DFT results

1. wurtzite Si0.5Ge0.5: DFT (PBE) volume 21.9 Å³ per atom
2. rhombohedral ordered Ga0.8Al0.2P0.4As0.6 [R3m, No. 160]: PET-OMat-S+D3(BJ) (machine-learned potential) volume 21.8 Å³ per atom
3. orthorhombic Zn2CdO3 [Cmc21, No. 36]: DFT (PBE) volume 13.7 Å³ per atom
4. monoclinic Ga2AlP2As [Cm, No. 8]: DFT (PBEsol) volume 21.0 Å³ per atom
5. 3R-tungsten disulfide [R3m, No. 160]: optB88-vdW volume 18.4 Å³ per atom; vs measured: volume 17.74 Å³/atom (diffraction)
6. hcp germanium: DFT-LDA volume 18.2 Å³ per atom; vs measured: Ge (Fd-3m): volume 22.63 Å³/atom (diffraction)
7. tetragonal NaSbN2 [I-42d, No. 122]: DFT (PBEsol) volume 15.5 Å³ per atom
8. monoclinic PtPdSi2 [Pm, No. 6]: DFT (PBEsol) volume 14.7 Å³ per atom